Computed values

PET-OMAD-S (machine-learned potential) gives As2S5SeSn3 (#1) a lowest optical phonon at the zone centre (negative if imaginary) of 45.26 cm⁻¹. WC predicts that TiWPtAl3 (Amm2) has a density of states within about 0.2 eV of the Fermi level of 0.363 states/eV per atom. r2SCAN gives Cu2Ir2Pt (#12) a density of 17.33 g/cm³, a mean distance to the nearest neighbour of 2.636 Å, a lattice constant a of 4.684 Å, a lattice constant b of 2.705 Å, a lattice constant c of 10.80 Å and a β of the conventional cell of 98.29 °. rev-vdW-DF2 gives CdGeN2 (#160) a lowest optical phonon at the zone centre (negative if imaginary) of 84.56 cm⁻¹. r2SCAN predicts that AsMgRu (#129) has a lattice constant a of 4.148 Å, a lattice constant c of 5.922 Å, a density of 6.527 g/cm³ and a mean distance to the nearest neighbour of 2.560 Å. PBEsol predicts that Ag4BaCa3Sn4 (#5) has a longitudinal speed of sound in a polycrystal of 3.735 km/s, a transverse speed of sound in a polycrystal of 2.075 km/s and an elastic Debye temperature of 235.0 K. r2SCAN gives AgCuSnTi (#216) (in the unit cell of TiRhCuSn) a calculated band gap of 0.00 eV. When unstrained Bi2Se2Te (alloy, R-3m) is measured, the band gap is 0.25 eV (ARPES at 10-80 K). DD-r2SCANH gives skippenite (Bi2Se2Te) (#166) (strained +1.2% in shear between [1-100] and [11-20]) a calculated band gap of 1.20 eV. r2SCAN gives Cd4MgS4Se (R3m) (+2.4% biaxial strain in the (11-20) plane) a lattice constant c of 52.25 Å, a density of 4.327 g/cm³, a mean distance to the nearest neighbour of 2.549 Å, a shortest distance from Cd to its first shell of neighbours of 2.563 Å, a longest distance from Cd to its first shell of neighbours of 2.681 Å and a strain normal to the (11-20) plane of -2.239 %. In the lab, TeZn (cubic, F-43m) shows a band gap of 2.28 eV (300 K, direct). GLLB-SC predicts that TeZn (#186) has a calculated band gap of 1.87 eV. PET-MAD-S 1.6+D3(BJ) (machine-learned potential) gives AgC6Cu2K3 (#12) a shear modulus (Hill average) of 16.59 GPa, a Young's modulus (Hill average) of 42.93 GPa, a highest zone-centre vibration of the computed cell of 1974 cm⁻¹, an energy of mixing from KCuC2 and KAgC2 in the P4/mmm structure of 1.906 meV/atom, a Poisson's ratio (Hill average) of 0.294 and a longitudinal speed of sound in a polycrystal of 4.641 km/s. r2SCAN predicts that AuPt3 (#123) has a density of states within about 0.2 eV of the Fermi level of 1.435 states/eV per atom, a mean Fermi velocity of 3.299 10⁵ m/s, a Drude plasma energy (mean over directions) of 6.681 eV, a Drude plasma energy (in the basal plane) of 6.932 eV, a Drude plasma energy (along c) of 6.148 eV and a resistivity times mean free path, ρλ (mean over directions) of 5.974 10⁻¹⁶ Ω m². GW (G₀W₀@r2SCAN) gives Cr3S6V (#148) (remark: not the ground state) a calculated band gap of 1.09 eV. In experiments on BeTe (F-43m), the band gap is 2.8 eV (indirect). HSE06 predicts that wurtzite BeTe (#186) has a calculated band gap of 2.90 eV. PBEsol gives BSb (#136) a calculated band gap of 0.56 eV. When unstrained AuGeSc (P63mc) is measured, a = 4.308, c = 6.846 Å (diffraction). PBEsol predicts that AuGeSc (#186) (under uniaxial strain of -1% in the [11-20] direction) has a lattice constant a of 4.318 Å, a lattice constant c of 6.799 Å, a density of 9.593 g/cm³, a mean distance to the nearest neighbour of 2.653 Å, a shortest distance from Ge to its first shell of neighbours of 2.569 Å and a longest distance from Ge to its first shell of neighbours of 3.234 Å. HSE06 predicts that Au4AgIn (C2/m) (+1.6% uniaxial strain along [001]) has a calculated band gap of 0.00 eV. r2SCAN predicts that CdPbSnTe3 (#44) (remark: without LO-TO splitting) has a top optical phonon of 116 cm-1. BLYP gives MgPt2SrTi (#119) a density of states within about 0.2 eV of the Fermi level of 0.937 states/eV per atom. HSE06 predicts that AuIn2La3 (#123) (remark: without LO-TO splitting) has a top optical phonon of 113 cm-1. r2SCAN predicts that thortveitite-type Ge2In2O7 (under biaxial strain of +0.5% in the (001) plane) has a lowest optical phonon at the zone centre (negative if imaginary) of 31.26 cm⁻¹, a mean electronic relative permittivity of 3.592 and a long-wavelength refractive index (mean over directions) of 1.895. MACE-MPA-0 (machine-learned potential) gives CoHfMoZr (#99) a bulk modulus of 156 GPa. r2SCAN+rVV10 gives C4Nb2TaV (#156) a density of states within about 0.2 eV of the Fermi level of 0.627 states/eV per atom. PET-MAD-S 1.6 (machine-learned potential) gives Rb2NaGaI4 (P2/m) (at 1 GPa) a volume of 39.1 Å³/atom. PBEsol gives ordered GaP0.75As0.25 (#156) (under biaxial strain of +1% in the (11-20) plane) an energy relative to the unstrained cell of 2.260 meV/atom and a mean in-plane stress, positive in tension of 1.730 GPa. HSE06 gives delafossite AlCuO2 (#166) (under uniaxial strain of -2% in the [0001] direction) a calculated band gap of 3.70 eV. HSE06 predicts that BaO7Te2Zn (#40) has a lowest optical phonon at the zone centre (negative if imaginary) of 58.96 cm⁻¹. PBEsol predicts that Mo4NbSi (#38) has an energy of formation of -0.13 eV/atom. HSE06 gives As3Ga6PSb2 (#115) a calculated band gap of 0.90 eV. GFN1-xTB (tight binding) gives As4Ga4InP (#160) (under biaxial strain of -0.75% in the (0001) plane) an energy relative to the unstrained cell of 1.020 meV/atom and a mean in-plane stress, positive in tension of -0.917 GPa. PBEsol predicts that orthorhombic NiGe (Pnma) (-2% uniaxial strain along [001]) has a calculated band gap of 0.00 eV. SG4 gives ScLu2AlO6 (C2/m) a hole mass (harmonic mean over directions) of 1.198 m_e.